Simulation summary

[vdW-DF3-opt2] CH4 (space group I-43m) (remark: without LO-TO splitting): highest zone-center phonon frequency = 3077 cm-1
[r2SCAN] HfSiGe₂O₈ (space group P2/m, monoclinic) (remark: without LO-TO splitting): highest zone-center phonon frequency = 873 cm-1
[PBEsol] ZrOsIrAl intermetallic (space group F-43m, cubic) (remark: without LO-TO splitting): highest zone-center phonon frequency = 286 cm-1
[PET-OMAD-S (machine-learned potential)] LaPd₂Ga intermetallic (space group R-3m, rhombohedral) (remark: without LO-TO splitting): highest zone-center phonon frequency = 182 cm-1
[B3LYP] CdSbP (space group C2) (remark: without LO-TO splitting): highest zone-center phonon frequency = 408 cm-1
[r2SCAN] SiSn (space group Cm, monoclinic), at 3 GPa (remark: without LO-TO splitting): highest zone-center phonon frequency = 482 cm-1
[PBEsol] CuPN2 (space group I-42d) (remark: without LO-TO splitting): highest zone-center phonon frequency = 981 cm-1
[MACE-MPA-0 (machine-learned potential)] orthorhombic perovskite yttrium indium oxide (remark: without LO-TO splitting): highest zone-center phonon frequency = 603 cm-1; vs experimental value: YInO3 (P63cm): highest zone-centre phonon 611 cm⁻¹ (powder, 295 K, Raman)
[PBEsol] Ba3SrTa2O9 (space group P-3m1), -2% biaxial strain in the (0001) plane (remark: without LO-TO splitting): highest zone-center phonon frequency = 837 cm-1
[PET-OMat-S (machine-learned potential)] Sr2LaAl9 (space group R-3m) (remark: without LO-TO splitting): highest zone-center phonon frequency = 349 cm-1
[r2SCAN] CaMg₂Cd₂ intermetallic (space group I4/mmm, tetragonal) (remark: without LO-TO splitting): highest zone-center phonon frequency = 247 cm-1
[MACE-MPA-0 (machine-learned potential)] kesterite-type ZnCu₂GeTe₄, (001) in-plane biaxial strain of -1.5% (remark: without LO-TO splitting): highest zone-center phonon frequency = 190 cm-1
[BEEF-vdW] BeMgGe2As4 (space group I-42m) (remark: without LO-TO splitting): highest zone-center phonon frequency = 488 cm-1
[PET-OMat-S (machine-learned potential)] indium bismuthide (space group P4/nmm, tetragonal), [100]–[001] shear strain: +2.25% (remark: without LO-TO splitting): highest zone-center phonon frequency = 128 cm-1
[PET-OMAD-S+D3(BJ) (machine-learned potential)] BSeCl (space group Amm2, orthorhombic), +1% [010] uniaxial strain (remark: doubtful: it relaxed to a cell whose proportions differ from the given one's by over 8%; without LO-TO splitting): highest zone-center phonon frequency = 990 cm-1
[PBEsol] MgCd₃S₂Te₂ (space group P3m1, trigonal), at 6 GPa (remark: without LO-TO splitting): highest zone-center phonon frequency = 411 cm-1
[PBEsol] Ge₃Si (space group P-4m2, tetragonal), at 4 GPa (remark: without LO-TO splitting): highest zone-center phonon frequency = 415 cm-1
[r2SCAN] RbO3Cl (space group R3m) (remark: without LO-TO splitting): highest zone-center phonon frequency = 911 cm-1
[r²SCAN+D3(BJ)] rubidium scandium chloride (RbSc₂Cl₇) (space group Cmmm, orthorhombic), (001) in-plane biaxial strain of -1.5% (remark: without LO-TO splitting): highest zone-center phonon frequency = 330 cm-1
[rVV10] zirconium ditelluride (space group R-3m, rhombohedral), +2.4% [11-20] uniaxial strain (remark: without LO-TO splitting): highest zone-center phonon frequency = 197 cm-1
[MACE-MPA-0 (machine-learned potential)] GaAlBP3 (space group Imm2) (remark: without LO-TO splitting): highest zone-center phonon frequency = 488 cm-1
[PBEsol] TaW₅ intermetallic (space group Cmmm, orthorhombic), -2.4% [001] uniaxial strain (remark: without LO-TO splitting): highest zone-center phonon frequency = 232 cm-1
[BEEF-vdW] indium gallium arsenide (In₃GaAs₄) (space group P-4m2, tetragonal) (remark: without LO-TO splitting): highest zone-center phonon frequency = 228 cm-1
[r2SCAN] GaAuBi2 (space group R3m), at 6 GPa (remark: without LO-TO splitting): highest zone-center phonon frequency = 205 cm-1